When WTcTe4 in P1 is calculated with r2SCAN+rVV10, the E_form is -0.20 eV atom⁻¹. We ran r2SCAN0 on Au2V in No. 63 and found that its E_form is -0.46 eV atom⁻¹. We ran r2SCAN on Sm3InN in Pm-3m and found that its E_form is -1.10 eV atom⁻¹. When As2Pt in No. 205 is calculated with PBE0, the E_form is -0.66 eV atom⁻¹. Experiment gives As2Pt (Pa-3) a formation enthalpy of -176 kJ/mol (at 298 K, from decomposition pressures by torsion effusion). When Laves phase Bi2Cs in No. 227 is calculated with r2SCAN, corrected for spin-orbit coupling, the E_form is -0.42 eV atom⁻¹. We ran r2SCAN on Cr2Ni15Y2 in No. 166 and found that its E_form is -0.17 eV atom⁻¹. When FeB-type SiTi is calculated with r2SCAN0, the E_form is -0.81 eV atom⁻¹. In the lab, it shows a formation enthalpy of -164.6 kJ/mol (298 K). When Y4ZnPTe2 in P2/m is calculated with r2SCAN+rVV10, the E_form is -1.34 eV atom⁻¹. We ran r2SCAN on Ba6NSn2 in No. 14 and found that its E_form is -0.73 eV atom⁻¹. We ran r2SCAN0 on LiO8V3 in No. 11 and found that its E_form is -2.50 eV atom⁻¹. We ran r2SCAN+rVV10 on CsUS2 in P63/mmc and found that its E_form is -1.77 eV atom⁻¹. We ran r2SCAN+rVV10 on BBaRu in No. 129 and found that its E_form is -0.28 eV atom⁻¹. When H6MnRb3 in No. 225 is calculated with r2SCAN, the E_form is -0.21 eV atom⁻¹. When zinc-blende InSb in F-43m is calculated with MS2, the E_form is -0.09 eV atom⁻¹. Measurements on it find a formation enthalpy of -30.5 kJ/mol (zincblende, 300 K). When Ca2La2N3 in C2/m is calculated with r2SCAN, the E_form is -1.24 eV atom⁻¹. When I4NiPd in No. 12 is calculated with r2SCAN+U+rVV10, the E_form is -0.21 eV atom⁻¹. When GeN2Sr6 in No. 12 is calculated with r2SCAN+rVV10, the E_form is -0.62 eV atom⁻¹. When Ba2Ni2In in C2/m is calculated with r2SCAN+rVV10, the E_form is -0.16 eV atom⁻¹. When Ba4PtRh in No. 14 is calculated with r2SCAN, the E_form is -0.45 eV atom⁻¹. When Cl8Fe2Os in No. 2 is calculated with r2SCAN+U+rVV10, the E_form is -0.91 eV atom⁻¹. We ran r2SCAN on CsF6Po in No. 166 and found that its E_form is -2.35 eV atom⁻¹. We ran r2SCAN on Ag2Ba6O in No. 7 and found that its E_form is -0.70 eV atom⁻¹. We ran AM05 on orthorhombic ZnSb in Pbca and found that its E_form is 0.01 eV atom⁻¹. Experimentally, it has a formation enthalpy of -3.6 kcal/mol (298 K). We ran r2SCAN+rVV10 on As2BiSr5 in No. 140 and found that its E_form is -1.25 eV atom⁻¹. We ran r2SCAN on Ca8N3P2 in No. 12 and found that its E_form is -1.06 eV atom⁻¹. When marcasite-type OsSb2 is calculated with revTPSS, the E_form is -0.02 eV atom⁻¹. As measured, it has a formation enthalpy of -22.2 kJ/mol (powder, high-temperature direct synthesis calorimetry). We ran r2SCAN on ordered Ba0.5Sr0.5In0.5Ga0.5 in No. 216 and found that its E_form is -0.44 eV atom⁻¹. We ran r2SCAN0 on Sm2O3 in C2/m and found that its E_form is -3.76 eV atom⁻¹. Measurements on Sm2O3 (C2/m) find a formation enthalpy of -437.9 kcal/mol, or -3.798 eV/atom (monoclinic, 298 K). We ran r2SCAN on Ga3Sm5 in No. 140 and found that its E_form is -0.55 eV atom⁻¹. We ran r2SCAN0 on half-Heusler TiCoSb in F-43m and found that its E_form is -0.54 eV atom⁻¹. When MoPt in No. 51 is calculated with r2SCAN0, the E_form is -0.37 eV atom⁻¹. When Ir3Ge7-type Mo3Sb7 is calculated with optB86b-vdW, the E_form is 0.00 eV atom⁻¹.